Computed values

With DFT-PBE, we obtain for Ga5AlN5P [P3m1] (+4.5% biaxial strain in the (0001) plane) a cell parameter a of 3.447 Å, a c-axis lattice parameter of 16.07 Å, a theoretical density of 4.785 g cm⁻³, an average distance from each atom to its closest neighbor of 2.013 Å, a minimum distance from N to its nearest neighbors of 1.979 Å and a longest N–neighbour distance in the first coordination sphere of 2.070 Å. Calculations on ordered Cd₀.₅Zn₀.₅S [P3m1] with PBE0@PBE yield a computed direct band gap of 3.159 eV. Calculations on GaAlO3 [R-3c] with DFT-PBE yield a computed VBM–CBM gap of 3.1 eV. In the lab, GaAlO3 (alloy, R-3c) shows a band gap of 6.45 eV (film, XPS energy-loss onset). With DFT (LDA), we obtain for MgCd2S2Se [P3m1] a formation enthalpy of -0.9 eV per atom. With PBE+U, we obtain for Li2ZnCrF7 [Ima2] an average volume per atom of 13 Å³ per atom. Calculations on A15 Ti₃Ir [Pm3̄n] (-1.6% strain applied along the [111] axis) with PET-MAD-S 1.6 (machine-learned potential) yield a ΔE vs. the undeformed cell of 1.664 meV atom⁻¹ and a uniaxial stress σ (positive in tension) of -2.054 GPa. Calculations on scandium orthotantalate [Pnc2] (+1.6% strain along [001], no Poisson relaxation) with MACE-MPA-0 (machine-learned potential) yield a frequency of the lowest Γ-point optical mode (negative values denote imaginary frequencies) of 119.1 cm-1. Calculations on InAl5P6 [P3m1] with PET-OMAD-S+D3(BJ) (machine-learned potential) yield an average volume per atom of 21 Å³ per atom. Calculations on ordered NiSi₀.₅Ge₀.₅ [Pmc2₁] with DFT-r2SCAN (remark: doubtful: it includes the strain energy of another functional's geometry) yield a formation enthalpy of -0.3 eV per atom. Calculations on NiAs-type molybdenum mononitride [P6₃/mmc] with DFT-PBE yield a density of electronic states g(E) within roughly 0.2 eV on either side of the Fermi level of 0.467 states/eV per atom and an avg. Fermi velocity v_F of 6.952 10⁵ m/s. With DFT-r2SCAN, we obtain for Ti₃NbB₄ [Pm] (-3.6% equibiaxial strain in (010), other strain components zero) a density of electronic states g(E) within roughly 0.2 eV on either side of the Fermi level of 0.402 states/eV per atom. Calculations on α-cristobalite silicon(IV) oxide (-1.5% strain applied along the [001] axis) with DFT-PBE yield a ΔE vs. the undeformed cell of 0.802 meV atom⁻¹ and a uniaxial stress σ (positive in tension) of -0.679 GPa. With MACE-MPA-0 (machine-learned potential), we obtain for MgHfTa2O8 [P2] an incompressibility of 158 GPa. Calculations on zinc blende Si₀.₅Ge₀.₅ ((001) in-plane biaxial strain of -1%) with DFT (LDA) yield an average volume per atom of 21 Å³ per atom. With PBE0, we obtain for TlCuO [Cmcm] (lattice parameters set to CsCuO values) a computed direct band gap of 2.539 eV. Calculations on β-lithium alanate with PET-MAD-S 1.6 (machine-learned potential) yield a frequency of the lowest Γ-point optical mode (negative values denote imaginary frequencies) of 85.78 cm-1. With MACE-MPA-0 (machine-learned potential), we obtain for K2NiF4-type Ca2SiO4 [I4/mmm] an average volume per atom of 11 Å³ per atom. Experiment gives Ca2SiO4 (P21/c) a volume of 12.24 Å³/atom (diffraction). Calculations on InGa₂Sb₃ [Imm2] with PET-OMat-S (machine-learned potential) yield an average volume per atom of 32 Å³ per atom. Calculations on ordered Ta₁.₆Nb₀.₄Ge [C2/m] with DFT-PBEsol yield a computed VBM–CBM gap of 0.0 eV. With MACE-MPA-0 (machine-learned potential), we obtain for ordered NaTa₀.₅Nb₀.₅O₃ [R3̄] a formation enthalpy of -2.7 eV per atom. With DFT-PBEsol, we obtain for SiSnO4 [P-4m2] an average volume per atom of 11 Å³ per atom. Calculations on NbTa₂C₃ [P3̄m1] with MACE-MPA-0 (machine-learned potential) yield an elastic stiffness coefficient c44 of 233.0 GPa, a ν_H of 0.265, a speed of sound (longitudinal, polycrystalline) of 7.280 km/s, an aggregate shear-wave velocity V_S of 4.114 km/s and a θ_D^el of 607.6 K. With DFT-r2SCAN, we obtain for Ag₅CuSn₂ [P2₁/m] (+2.4% strain along [001], no Poisson relaxation) a density of electronic states g(E) within roughly 0.4 eV on either side of the Fermi level of 0.248 states/eV per atom. Calculations on ordered Hf₀.₂₅Zr₀.₇₅O₂ [Amm2] ((010) in-plane biaxial strain of -0.5%) with DFT-PBE yield a conduction-band effective mass of 0.80 m_e. Calculations on InAl₂P₃ [P3m1] with GW (G0W0@PBE) yield a computed VBM–CBM gap of 1.9 eV. Calculations on lithium nitrate [R3̄c] with DFT-PBEsol yield a theoretical density of 2.424 g cm⁻³, an average distance from each atom to its closest neighbor of 1.435 Å, a cell parameter a of 4.688 Å, a c-axis lattice parameter of 14.89 Å and an average distance from the Li site to its 6 nearest neighbors of 2.132 Å. Experimentally, it has a density of 2.38 g/cm³ (hexagonal) and a = 4.68, c = 15.23 Å (G0_1 type). With DFT-PBEsol, we obtain for W₂MoN₃ [R32] (R32 configuration, 42% heteroatomic pairs) a theoretical density of 13.98 g cm⁻³, an average distance from each atom to its closest neighbor of 2.163 Å, a cell parameter a of 4.921 Å and a c-axis lattice parameter of 17.18 Å. Calculations on zinc blende vanadium(III) nitride [F4̄3m] with DFT-PBE (remark: not the ground state) yield an average volume per atom of 11 Å³ per atom. In experiments on VN (Fm-3m), the volume is 8.79 Å³/atom (diffraction). With WC, we obtain for ordered NiPtGe₀.₅Si₁.₅ [Pm] (lattice parameters set to Ir₂Pt₂GeSi₃ values) a density of electronic states g(E) within roughly 0.2 eV on either side of the Fermi level of 0.312 states/eV per atom. Calculations on elemental selenium [P3₁21] (+0.5% strain applied along the [0001] axis) with DFT (LDA) (remark: doubtful: the gap is so narrow that the bands may be crossed or inverted) yield a computed direct band gap of 0.127 eV. As measured, unstrained Se (P3221) has a smallest direct gap of 1.95 eV (at an unstated temperature). Calculations on Al4Te2SeS [P3m1] with PBE+D3(BJ) yield a formation enthalpy of -0.5 eV per atom. Calculations on TiHfSi [P6₃/mmc] ((0001) in-plane biaxial strain of -1.2%) with DFT-PBEsol yield an average volume per atom of 16 Å³ per atom.